First-principles data

Q: What does PET-OMat-S (machine-learned potential) give for tetragonal Ti2WGe2 (P4/mbm)?
A: The K0 is 165 GPa.

Q: What does PET-OMat-S (machine-learned potential) give for tetragonal NpCuPO (P4/nmm) (+2.4% uniaxial strain parallel to [001])?
A: The E(ε) − E(0) is 3.141 meV per atom and the uniaxial stress (tension positive) is 3.022 GPa.

Q: What does PBEsol+D3(BJ) give for CsAuBr2I (I4/mmm) (remark: doubtful: this method may have relaxed the cell to another structure than the given one; without LO-TO splitting)?
A: The maximum zone-center phonon frequency (no LO-TO splitting) is 186 cm^-1.

Q: What does LDA give for ThBi (R-3m)?
A: The electronic density of states near the Fermi level (within about 0.4 eV) is 1.123 states/eV per atom.

Task: estimate the mTASK result for Cu2CdSiS2Se2 (C2).
Answer: calculated min. direct gap 1.846 eV

Task: estimate the PBEsol result for orthorhombic CoCu3 (Cmcm) (+−+− spin arrangement).
Answer: net magnetic moment μ 0.00 μ_B/atom

Q: What does LDA give for trigonal ZrSn2S6 (P-31c) (remark: doubtful: it includes the strain energy of another functional's geometry)?
A: The formation enthalpy is -0.82 eV/atom.

Task: estimate the PBEsol result for BaSrMgH6 (P3m1).
Answer: shear modulus (VRH average) 36.28 GPa, Young's modulus (Voigt–Reuss–Hill average) 85.81 GPa, second-order elastic constant C11 95.64 GPa, second-order elastic constant C12 16.07 GPa and second-order elastic constant C13 23.72 GPa

Q: What does HSEsol give for monoclinic Co3Ni3Ge2Si2 (Cm)?
A: The electronic density of states near the Fermi level (within about 0.2 eV) is 0.450 states/eV per atom.

Task: estimate the r²SCAN result for orthorhombic Ba2VO3H (Immm).
Answer: lattice parameter a 3.882 Å, unit-cell edge length b 4.015 Å, unit-cell parameter c 13.40 Å, calculated density 5.956 g cm⁻³ and mean NN distance 2.197 Å

Task: estimate the TPSS result for tetragonal Hf2IrRhFe2Ga2 (P-4m2) (remark: doubtful: it includes the strain energy of another functional's geometry).
Answer: formation enthalpy -0.64 eV/atom

In the lab, C10H4F2O2S (Pnma) shows a = 19.837, b = 11.59, c = 3.708 Å (120 K, diffraction, on the paper's own axes).
Q: What does HSE06+D3 give for orthorhombic C10H4F2O2S (Pnma)?
A: The lattice parameter a is 19.93 Å, the unit-cell edge length b is 11.51 Å, the unit-cell parameter c is 3.791 Å, the calculated density is 1.727 g cm⁻³, the mean NN distance is 1.258 Å and the shortest F–X distance (X in the first shell) is 1.349 Å.

Q: What does rMS-RPBEl give for tetragonal SrSi6 (P4/mmm)?
A: The formation enthalpy is 0.33 eV/atom.

Task: estimate the PBEsol result for orthorhombic ordered Hf0.5Zr0.5Ni4As2 (Cmmm).
Answer: formation enthalpy -0.59 eV/atom

Task: estimate the PBEsol result for trigonal B2Al2NP3 (P3m1).
Answer: second-order elastic constant C33 344.1 GPa, second-order elastic constant C44 52.93 GPa, Poisson's ratio (Hill) 0.259, calculated Vickers hardness (empirical relation) 10.70 GPa, polycrystalline longitudinal elastic wave velocity vl 8.751 km/s and isotropic aggregate VS 4.989 km/s

Task: estimate the HSEsol result for MnP-type MoAs (Pnma) (+1.5% uniaxial strain along [010], other dimensions held).
Answer: electronic density of states near the Fermi level (within about 0.2 eV) 0.349 states/eV per atom, E(ε) − E(0) 3.130 meV per atom and uniaxial stress (tension positive) 4.271 GPa